1. SrAuAs (space group P-6m2): TM mean atomic volume 24.4 A^3/atom
2. Co3V (space group P63/mmc, hexagonal), (0001) in-plane biaxial strain of -1.5%: PET-OMat-S (machine-learned potential) mean atomic volume 10.6 A^3/atom; vs measured: unstrained Co3V (P6/mmm): volume 11.21 Å³/atom (diffraction)